Computed values

| Crystal | Space group | Case | Theory | Result | experimental value |
|---|---|---|---|---|---|
| orthorhombic AgCa | Cmcm, #63 | - | HSE06 hybrid DFT | V/N 27.8 Å^3/atom | volume 27.05 Å³/atom (diffraction) |
| monoclinic HgLi$_{2}$SiS$_{2}$Se$_{2}$ | C2, #5 | - | r2SCAN meta-GGA | V/N 22.2 Å^3/atom | - |
| tetragonal Zn$_{4}$AgInLa$_{6}$ | I4/mmm, #139 | +1.2% [001] uniaxial strain | r2SCAN meta-GGA | V/N 27.5 Å^3/atom | - |
| tetragonal ZnAuZrHf | P4mm, #99 | - | DFT (PBEsol) | K$_{0}$ 132 GPa | - |